Simulation summary

According to DFT-PBEsol, TiTa2NbC4 (space group Cm) (-3% biaxial strain in the (010) plane) has a cell volume per atom of 10.3 Å^3/atom.
At the PET-OMat-S+D3(BJ) (machine-learned potential) level, trigonal ordered Hf0.25Zr0.75Se2 (space group P-3m1, No. 164) (+0.8% (0001) biaxial strain) (remark: without LO-TO splitting) shows a highest Γ-point phonon frequency of 250 cm-1.
According to RPBE+U, Na2NiTiO4 (space group P2/m) (+1.5% biaxial strain in the (100) plane) has a total magnetic moment per atom of 0.25 μ_B/atom.
When In (I4/mmm) is measured, the volume is 25.49 Å³/atom (diffraction). According to PET-OMat-S (machine-learned potential), In (space group I4/mmm) (remark: doubtful) has a cell volume per atom of 27.7 Å^3/atom.
At the revPBE+D3 level, chalcopyrite As2MgSi (space group I-42d, No. 122) shows a polycrystalline shear modulus in the Voigt-Reuss-Hill approximation of 25.67 GPa, an isotropic Young's modulus in the Voigt–Reuss–Hill (VRH) scheme of 67.81 GPa, a single-crystal elastic constant C11 of 99.37 GPa, a single-crystal elastic constant C12 of 40.76 GPa and a single-crystal elastic constant C13 of 56.32 GPa.
According to SCAN, MnZnO2 (space group Pmc21) (remark: doubtful: it includes the strain energy of another functional's geometry) has a formation energy per atom of -1.74 eV/atom.
At the GFN1-xTB (tight binding) level, monoclinic BGa7P8 (space group Pm, No. 6) shows a polycrystalline shear modulus in the Voigt-Reuss-Hill approximation of 41.69 GPa, an isotropic Young's modulus in the Voigt–Reuss–Hill (VRH) scheme of 105.5 GPa, a Poisson's ratio from the Hill-averaged bulk and shear moduli of 0.266, an empirically predicted hardness HV of 6.295 GPa, a vL (polycrystal) of 5.959 km/s and a S-wave velocity of the polycrystalline material of 3.365 km/s.
According to DFT-PBEsol, tetragonal ordered In0.5Sc0.5N (space group P-4m2, No. 115) (-1% (001) biaxial strain) has a strain-induced change in total energy of 1.300 meV atom⁻¹ and a mean in-plane stress σ∥ (positive = tensile) of -1.347 GPa.
According to MS2, L12 Fe3Ni (with the lattice vectors of Fe3Ga) has a total magnetic moment per atom of 2.20 μ_B/atom.
Measurements on unstrained Cs3Bi2Br9 (P-3m1) find an optical gap of 2.66 eV (powder, diffuse reflectance). At the HSE06@PBE level, Cs3Bi2Br9 (space group P-3m1) (+4.5% uniaxial strain along [1-100], other dimensions held) shows a calculated smallest valence-to-conduction band gap at the same k-point of 3.175 eV.
At the DFT-PBE level, AuLi5Cl6 (space group R3) shows an electron effective mass m* of 0.60 m0.
According to EAM (force field), orthorhombic Al3Cu2 (space group Immm, No. 71) (uniaxial strain ∥ [100]: -0.8%) has a cell volume per atom of 13.2 Å^3/atom.